Experimentally, InAs0.5Sb0.5 (alloy, zinc blende, F-43m) has a band gap of 0.11 eV (film, 5 K, magneto-infrared transmission). Within PBE+D3(BJ), the (11-20) face of CuPt-ordered InAs0.5Sb0.5 (4.5 Å film) is found to have a calculated smallest direct gap of 1.612 eV.
An In substitutional on Sn in PbCl2-type SnCl2 (1 in 8) was studied in DFT-PBE, where its total magnetic moment per cell equals 1 Bohr magnetons and its maximum local spin moment equals 0.290 Bohr magnetons.
Within DFT-PBEsol, TaMo (Cmmm) is found to have a density of states N(E) averaged over approximately E_F ± 0.2 eV of 0.729 states/eV per atom and an average v_F of 6.433 10⁵ m/s.
Within DFT-PBE, ordered PdGe0.5Si0.5 (P2_1, monoclinic) is found to have a density of states N(E) averaged over approximately E_F ± 0.2 eV of 0.297 states/eV per atom.
A 2D sheet of SiP2 (Pbam, orthorhombic) (1 layer) was studied in PBE+D3(BJ), where its energy of cleavage equals 0.4 J/m2.
Within DFT-r2SCAN, Sc2InGa2N5 (C2/m, monoclinic) is found to have a calculated band gap of 1.4 eV.
The neutral Zr vacancy in Zr2InC MAX phase (P6_3/mmc, hexagonal) (32-atom cell, from the pure elements) was studied in DFT-r2SCAN (remark: doubtful: it includes the strain energy of another functional's geometry), where its formation energy equals 5.4 eV.
Within PBE+D3(BJ), the (101) surface of Bi2O2Se (I4/mmm) (7.4 Å film) is found to have an E_vac − E_CBM of 3.0 eV.
Zn substituting for Ga (site 1 of 2) in Sc3Ga2AlN6 (P3m1) (1 in 6) was studied in DFT-PBE, where its lattice constant a equals 3.376 angstrom, its c equals 15.86 angstrom, its average nearest-neighbor distance at the 4-coordinate dopant site equals 2.076 angstrom and its relative change in mean atomic volume equals 0.249 %.
Within DFT (LDA), the neutral S vacancy (next to 3 Mo) in SnMoS4 (P-6m2, hexagonal) (under +2.4% of biaxial strain in the (0001) plane, 24-atom cell) is found to have a total magnetic moment per cell of 0.000 Bohr magnetons and a maximum local spin moment of 0.000 Bohr magnetons.
As measured, LaAgOS (P4/nmm) has a = 4.05, c = 9.039 Å (X-ray diffraction). LaAgOS (P4/nmm, tetragonal) was studied in DFT-PBEsol, where its lattice constant a equals 4.033 angstrom and its c equals 8.848 angstrom.
Within DFT-PBE, the (10-10) face of Ti2CN (R-3m, rhombohedral) (5.2 Å film) is found to have a γ_surf of 3.5 J/m2.
Al substituting for Zn in ZnSiN2 (R-3m) (1 in 7) was studied in DFT-PBEsol, where its calculated maximum gap around the Fermi energy equals 2.186 eV and its calculated E_gap (HOMO-LUMO) equals 0.000 eV.
When bulk InP (cubic (-43m), F-43m) is measured, the band gap is 1.35 eV. Within DFT-PBEsol, the (1 1 0) face of cubic InP (F-43m, cubic) (16.6 Å film) is found to have a calculated band gap of 1.0 eV.
Within SevenNet-l3i5 (machine-learned potential), the (1 1 0) face of VNbO4 (I4_1md, tetragonal) (9.4 Å film) is found to have a γ_surf of 0.9 J/m2.
Neutral Cu at an interstitial site in ordered AlSe0.75S0.25 (P3m1, trigonal) (32-atom cell, from the pure elements) was studied in PBE+D3(BJ), where its formation energy equals 1.0 eV.